MoIr (space group Cmmm) / rev-vdW-DF2 / density of states within about 0.2 eV of the Fermi energy: 0.859 states/eV per atom / mean Fermi velocity ⟨v_F⟩: 3.800 10⁵ m/s
Pt5GeSi3 (space group Amm2) / DFT (PBEsol) / formation energy per atom: -0.36 eV/atom
CO2 (space group R-3m), at 1.5 gigapascals / PBEsol+D3(BJ) (remark: without LO-TO splitting) / ω_max(Γ): 2309 1/cm; vs measured: CO2 (alpha-CO2 (cubic), Pa-3): highest zone-centre phonon = 2344 cm⁻¹ (film, 65 K, infrared transmission spectroscopy)
CrGe (space group P2_13), (001) plane strained biaxially by +1.5% / hybrid DFT (HSE06) / density of states within about 0.2 eV of the Fermi energy: 0.506 states/eV per atom / spin polarisation in the vicinity of the Fermi level: -27.87 % / largest local spin magnetic moment μ_spin: 3.616 Bohr magnetons
CaPtPb2O6 (space group Cmmm), at 5 gigapascals / DFT (PBEsol) / volume: 13.6 Å³/atom
CdTi2Mo (space group P4/mmm) / vdW-DF3-opt2 / density of states within about 0.2 eV of the Fermi energy: 0.933 states/eV per atom / mean Fermi velocity ⟨v_F⟩: 3.017 10⁵ m/s
LaSi3Ge2 (space group Imm2) / DFT (r2SCAN) / volume: 19.7 Å³/atom
RuAlCl6 (space group R-3m), -1% uniaxial strain along [0001] / rVV10 (remark: not the ground state; doubtful: the run may have ended in a false, metastable or unconverged electronic or spin state) / highest phonon frequency at q = 0 for the cell used in the calculation: 386.5 1/cm
SrMg2S3 (space group P-3m1) / PET-MAD-S 1.6 (machine-learned potential) / incompressibility: 68 GPa
Rb2ScInBr6 (space group R-3) / DFT (PBEsol) / theoretical direct band gap: 2.214 eV
ScTaO4 (space group Pnc2) / LAK / average electron effective mass: 1.58 m₀
InAlP2 (space group P-4m2), (001) plane strained biaxially by +3% / DFT (PBEsol) (remark: without LO-TO splitting) / ω_max(Γ): 395 1/cm
FeCoNi2 (space group P4/mmm), (001) plane strained biaxially by +2% / MACE-MPA-0 (machine-learned potential) (remark: without LO-TO splitting) / ω_max(Γ): 239 1/cm
α-cristobalite GeO2 (space group P41212) / HSE06+BSE / exciton binding energy (lowest direct state): 0.880 eV / refractive index at 589 nm including excitonic effects: 1.774; vs measured: GeO2 (quartz, P3121): refractive index = 1.735
Mg2Pb2SSe3 (space group P3m1) / DFT (r2SCAN) / average electron effective mass: 0.45 m₀
Ga5P4Sb (space group Cm) / GFN1-xTB (tight binding) / volume: 23.6 Å³/atom
Ba2Au3Ge (space group Pmm2) / PET-MAD-S 1.6 (machine-learned potential) / incompressibility: 53 GPa
WO3 (space group Im-3) / vdW-DF3-opt2 / volume: 12.9 Å³/atom; vs measured: WO3 (P21/c): volume = 13.24 Å³/atom (diffraction)
AgCuAl2 (space group Pmmm) / DFT (LDA) / formation energy per atom: -0.11 eV/atom
AsFCl2 (space group Cm), at 4.5 gigapascals / SevenNet-0+D3(BJ) (machine-learned potential) / softest optical mode frequency at q = 0 (negative if unstable): 87.28 1/cm
HfIr2 (space group Cmmm) / DFT (r2SCAN) / volume: 16.0 Å³/atom
Cu4Si (space group Im-3m) / DFT (PBEsol) / incompressibility: 111 GPa
Cs3RbTl2In2Te4 (space group Pm) / DFT (PBEsol) / polycrystalline P-wave velocity: 2.070 km s⁻¹ / shear sound speed (polycrystalline): 1.055 km s⁻¹ / Debye temperature (elastic): 100.8 K
ScGe2NbO6 (space group Amm2) / DFT (PBEsol) / n_avg (long-wavelength limit, mean over directions): 2.331
GaVO4 (space group I-4) / vdW-DF-C09 (remark: doubtful) / hole eff. mass (directional harmonic avg.): 4.073 m₀
PdTe5 (space group P2/m), under +1.8% shear between [100] and [010] / BEEF-vdW / theoretical energy gap: 0.00 eV
Ba2Sb3AsBi2 (space group P1) / DFT (r2SCAN) / mean Sb–neighbor distance (2 nearest neighbors): 2.849 Å
TiMo2GaC2 (space group P6_3/mmc) / hybrid DFT (HSE06) (remark: without LO-TO splitting) / ω_max(Γ): 759 1/cm
Zn3CdO2S2 (space group C2) / r²SCAN+D3(BJ) / hole eff. mass (directional harmonic avg.): 0.504 m₀ / Cd2OS–Zn2OS mixing energy (I-42d endmembers as reference): 3.949 meV atom⁻¹
LaInO3 (space group P6_3/mmc) / PBEsol0 / theoretical energy gap: 4.20 eV
La3YAl8 (space group P3m1) / PET-OMat-S (machine-learned potential) (remark: without LO-TO splitting) / ω_max(Γ): 320 1/cm
SrGeF (space group R-3m) / mBJ / theoretical energy gap: 1.19 eV